Computed values

hexagonal Zn$_4$InGaO$_7$ in P6$_3$/mmc, biaxial ε$_∥$ = -2.4%, (11-20) plane
functional: PBEsol
V/N: 12 Å3/atom

RbKSe in Pnma
functional: r2SCAN
V/N: 36 Å3/atom

rhombohedral VInO$_2$ in R-3m
functional: r2SCAN
remark: doubtful: the cells may be in different spin or electronic states, so their differences needn't come from the stated change
V/N: 13 Å3/atom

NbSn3S8 in P-3m1, at 2 GPa
functional: HSE06+D3(BJ)
V/N: 20 Å3/atom

cubic Mo$_6$PtRh in Pm-3
functional: r2SCAN
V/N: 15 Å3/atom

monoclinic Sn$_2$Sb$_2$Te$_4$Se in Cm
functional: MACE-MPA-0 (machine-learned potential)
V/N: 34 Å3/atom

monoclinic RuBr$_3$ in C2/m
functional: r2SCAN+rVV10
V/N: 26 Å3/atom
measured: RuBr3 (P63/mcm): volume = 26.69 Å³/atom (293 K, diffraction)

monoclinic Ta$_2$O$_5$ in C2/m, biaxial ε$_∥$ = +2%, (100) plane
functional: r2SCAN
V/N: 18 Å3/atom
measured: unstrained Ta2O5 (Pmmm): volume = 12.73 Å³/atom (diffraction)

AuTe2S in Cm
functional: HISS
V/N: 28 Å3/atom

tetragonal VAu$_5$ in P4/mmm
functional: MACE-MPA-0 (machine-learned potential)
remark: not the ground state
V/N: 17 Å3/atom

cubic HgTe in F-43m, [111] axis strained uniaxially by +2%
functional: PBEsol
V/N: 35 Å3/atom
measured: unstrained HgTe (F-43m): volume = 33.70 Å³/atom (diffraction)

Y4Pt3Pd in P4/mmm
functional: HSE06
V/N: 21 Å3/atom

ferroelectric LiNbO3 in R3c
functional: BLYP
V/N: 11 Å3/atom
measured: volume = 10.61 Å³/atom (293 K, diffraction)

tetragonal Ba$_2$TlSbO$_6$ in I4/m, at 12 GPa
functional: PBEsol
V/N: 14 Å3/atom

D022 TaNi$_3$ in I4/mmm, biaxial ε$_∥$ = -1.2%, (100) plane
functional: PET-OMat-S (machine-learned potential)
V/N: 12 Å3/atom
measured: unstrained TaNi3 (I4/mmm): volume = 12.26 Å³/atom (diffraction)

HfMo2Si2C5 in P3m1
functional: r2SCAN
V/N: 12 Å3/atom

NaRhO2 in R3m
functional: revTPSS
V/N: 11 Å3/atom
measured: NaRhO2 (R-3m): volume = 10.75 Å³/atom (diffraction)

rhombohedral AlBN$_2$ in R3m, at 3 GPa
functional: SevenNet-l3i5 (machine-learned potential)
V/N: 8 Å3/atom

ScGaN2 in R-3m
functional: PBEsol
V/N: 10 Å3/atom

NaLi2BrI2 in I4/mmm
functional: PBEsol
V/N: 26 Å3/atom

rhombohedral Na$_2$Li$_2$CaP$_2$ in R-3m, [1-100] axis strained uniaxially by -1.6%
functional: LDA
V/N: 18 Å3/atom

monoclinic Ag$_2$PbO$_2$ in C2/c
functional: r2SCAN
V/N: 18 Å3/atom
measured: volume = 17.30 Å³/atom (diffraction)

monoclinic Cu$_2$CdGeTeSSe$_2$ in Cm
functional: PET-MAD-S 1.6 (machine-learned potential)
V/N: 24 Å3/atom

bixbyite Al$_2$O$_3$ in Ia-3
functional: HSE06
V/N: 9 Å3/atom
measured: Al2O3 (R-3c): volume = 8.47 Å³/atom (diffraction)